Simulation summary

In2O2Te [I4/mmm] / revTPSS (remark: doubtful: it includes the strain energy of another functional's geometry) / E_form: -0.94 eV per atom
4H-GaSe, uniaxial strain ε = +1% along [11-20] / r2SCAN meta-GGA / computed energy gap: 1.33 eV [experiment: GaSe (P63mc): band gap = 3.0 eV (film, 2 layers, 77 K, scanning tunnelling spectroscopy)]
trigonal ordered ZnS0.5Te0.375Se0.125 [P3m1] / PET-OMat-S (machine-learned potential) / lowest zone-centre optic mode frequency (negative when imaginary): 33.39 cm⁻¹
tetragonal Ni2Cu2N [P4/mmm], +1.6% strain along [110], no Poisson relaxation / GGA-PBE / magnetic moment per atom: 0.08 μB/atom
V6GaAl5 [C2/m] / PET-OMAD-S (machine-learned potential) (remark: doubtful: it relaxed to a cell whose proportions differ from the given one's by over 8%) / lowest zone-centre optic mode frequency (negative when imaginary): 124.8 cm⁻¹
MgInAlO4 [R3m] / PBE+D3(BJ) (remark: doubtful: it includes the strain energy of another functional's geometry) / E_form: -2.44 eV per atom
alpha-quartz SiO2 / BKS (force field) / ΔE relative to P212121: -56.81 meV atom⁻¹
TaO2, sheet / DFT-LDA / vacuum work function: 7.14 eV
ZrTa [P-3m1] / EAM (force field) (remark: doubtful: it relaxed to a cell whose proportions differ from the given one's by over 8%; without LO-TO splitting) / highest Γ-point phonon frequency: 178 cm⁻¹
tetragonal TiNbCo6 [P4/mmm] / GGA-PBEsol / E_form: -0.26 eV per atom
rhombohedral CdMnSe2 [R3m] / BLYP (remark: not the ground state; doubtful: it includes the strain energy of another functional's geometry) / E_form: -0.62 eV per atom
Mg3Sb2 [P-3m1], on the lattice of Mg3Bi2 / r2SCAN meta-GGA / computed direct gap E_g,dir: 1.483 eV